When the (11-20) PdNiAl3 surface (space group P3m1) (8.1 Å film) is calculated with PBE (remark: doubtful: it includes the strain energy of another functional's geometry), the specific surface energy is 1.6 J/m2.

When the (010) ordered NbAs0.5P0.5 surface (space group Imm2) (6.9 Å film) is calculated with LDA, the work function φ is 4.9 eV.

We ran HSE06 on Mg8TeS3Se4 (space group R-3m) and found that its computed electronic band gap is 2.2 eV.

Experiment gives unstrained GaN (hexagonal, P63mc) a = 3.19, c = 5.18 Å. When gallium(III) nitride (under +0.75% of biaxial strain in the (0001) plane) is calculated with PBE, the lattice parameter a is 3.243 Å and the unit-cell edge length c is 5.226 Å.

When NiSi2 (Fm-3m) is measured, a = 5.395 Å (fluorite). We ran r2SCAN on nickel disilicide (space group Fm-3m) and found that its lattice parameter a is 5.388 Å.

We ran r2SCAN on HfWO4 (space group Pmn2_1) and found that its computed electronic band gap is 0.0 eV.

When ScInGaAlN4 (space group Pm) is calculated with PBE, the atomic volume is 13 Å³/atom.

We ran LDA on NbVC (space group P3m1) and found that its lowest ω_opt(Γ) (< 0 if imaginary) is 185.6 cm⁻¹.

When Mg3Cd3Zn6Se4S8 (space group Cm) is calculated with PET-MAD-S 1.6 (machine-learned potential), the VRH shear modulus G is 22.45 GPa, the aggregate Young's modulus Y (VRH) is 59.98 GPa, the Γ-point frequency of the computational cell's topmost phonon branch is 367.2 cm⁻¹, the ΔE_mix vs. P3m1 MgCdZn2S4 and P3m1 MgCdZn2Se4 is 2.701 meV/atom, the ν_VRH is 0.336 and the polycrystalline P-wave velocity is 4.667 km s⁻¹.

When cubic perovskite strontium hafnium oxide is calculated with CHGNet 0.3.0 (machine-learned potential), the Γ-point frequency of the computational cell's topmost phonon branch is 797.9 cm⁻¹.

When ThCr2Si2-type BaNi2As2 is calculated with PET-OMat-S (machine-learned potential), the atomic volume is 20 Å³/atom.

When the (100) zirconium orthosilicate surface (space group I-4m2) (5.6 Å film) is calculated with PBE, the E_vac − E_CBM is 2.7 eV.

When AlB2N3 (space group Imm2) is calculated with PET-OMAD-S+D3(BJ) (machine-learned potential), the heat of formation is -1.3 eV atom⁻¹.

When Pb_Pt in Cu6Ir3Pt (space group P-6m2) (25% Pb) is calculated with PBEsol, the lattice parameter a is 2.656 Å, the unit-cell edge length c is 21.36 Å, the mean dopant-site bond length (CN = 12) is 2.777 Å and the atomic volume change ΔΩ/Ω0 is 1.468 %.

When ordered Si0.375Ge0.625 (space group P-43m) is calculated with PET-OMat-S (machine-learned potential), the empirical Vickers hardness estimate is 7.647 GPa, the polycrystalline P-wave velocity is 5.732 km s⁻¹, the transverse wave speed cT in a polycrystalline solid is 3.494 km s⁻¹ and the θD from the mean sound velocity is 407.7 K.

We ran PBE+D3(BJ) on a neutral Se-on-Ti antisite in TiSnSe4 (space group P3m1) (24-atom cell) and found that its average outward breathing displacement of the defect's nearest neighbours is 0.050 Å and its greatest distance moved by any host atom is 0.124 Å.

When the (001) surface of TiO2 (P42/mnm) is measured, the ionisation energy is 7.57 eV (single crystal, (001) face, UPS work function plus XPS valence-band edge). We ran PW91 on a (001)-oriented surface of rutile (titania) (5.9 Å film) and found that its ionization potential (IP) is 6.8 eV.

We ran LDA on a (100) film of TaWMo (about 8 Å thick (on the ordered crystal's own axes), with Nb for the outermost Mo) and found that its mean density of states in a window of roughly ±0.2 eV centred on EF is 1.107 states/eV per atom.

When C_N (next to 3 Si) in ordered Ge1.5Si1.5N4 (space group P-6) (12.5% C) is calculated with PBE (remark: doubtful), the net magnetic moment of the simulation cell (spin only) is 0.111 μ_B and the max. atomic spin moment ms is 0.047 μ_B.

We ran r2SCAN+rVV10 on neutral V_Ti (site 1 of 2) in ordered Hf0.5Ti0.5N (space group P2/m) (24-atom cell, from the pure elements) (remark: doubtful: it includes the strain energy of another functional's geometry) and found that its defect formation enthalpy ΔHf is 2.3 eV.

As measured, Fe2O3 (α, R-3c) has an ordered moment of 4.9 μB (for Fe, 4.2 K). We ran PBEsol on Fe2O3 (space group R-3c) and found that its mean density of states in a window of roughly ±0.2 eV centred on EF is 0.793 states/eV per atom, its degree of spin polarisation around EF is -98.24 % and its max. atomic spin moment ms is 0.864 μ_B.

When a thin film exposing the (111) face of indium metal (about 9 Å thick, with Sb for the outermost In) is calculated with PBE, the computed electronic band gap is 0.0 eV.

In the lab, HfB2 (P6/mmm) shows a Poisson's ratio of 0.12 (polycrystal) and a Debye temperature of 499 K (calorimetric, low temperature, acoustic modes only convention, low-temperature heat capacity). When AlB2-type hafnium diboride (space group P6/mmm) is calculated with PET-OMAD-S (machine-learned potential), the C44 is 221.1 GPa, the ν_VRH is 0.148, the polycrystalline P-wave velocity is 6.656 km s⁻¹, the transverse wave speed cT in a polycrystalline solid is 4.279 km s⁻¹ and the θD from the mean sound velocity is 654.6 K.

We ran PBEsol on CoPdGe2 (space group P2_1) and found that its shortest interatomic contact is 2.364 Å.

When the (010) surface of CdHgZnTe3 (space group Cm) (4.6 Å film) is calculated with HSE06@PBE, the computed min. direct gap is 2.437 eV.

When neutral V_Hf in ordered Hf0.5Zr0.5O2 (space group P-4m2) (24-atom cell) is calculated with HSE06@PBE, the computed largest Eg near the Fermi energy is 3.186 eV, the computed electronic gap between occupied and empty levels is 1.585 eV, the net magnetic moment of the simulation cell (spin only) is 4 μ_B and the max. atomic spin moment ms is 0.419 μ_B.

When SrCu2As2 (space group Fmmm) is calculated with PBE, the lattice parameter a is 5.940 Å, the b-axis lattice constant is 5.956 Å, the unit-cell edge length c is 11.03 Å, the crystallographic density Dx is 6.206 g/cc, the mean nearest-neighbour distance is 2.651 Å and the average nearest-neighbor distance around Cu (CN = 4) is 2.490 Å.

When the (110) Ga2AlSb3 surface (space group C222_1) (11.6 Å film) is calculated with r2SCAN+D3(BJ)-ATM, the computed electronic band gap is 0.7 eV.

Experiment gives SnO2 (rutile, P42/mnm) an ionisation energy of 8.5 eV. We ran optB86b-vdW on the (001) rutile stannic oxide surface (9.7 Å film) and found that its ionization potential (IP) is 6.7 eV.

When neutral V_Si (site 4 of 5) in ordered Ge0.375Si0.625 (space group P3m1) (32-atom cell) is calculated with HSE06@PBE, the computed largest Eg near the Fermi energy is 0.780 eV and the computed electronic gap between occupied and empty levels is 0.780 eV.

We ran PBEsol on tungsten mononitride (space group P6_3mc) and found that its mean density of states in a window of roughly ±0.4 eV centred on EF is 0.654 states/eV per atom.

We ran PBEsol on PtCuAsS2 (space group Cmc2_1) (remark: doubtful: the average over energy may be far from the value at the Fermi level itself, and can even change the other way) and found that its mean density of states in a window of roughly ±0.4 eV centred on EF is 0.209 states/eV per atom.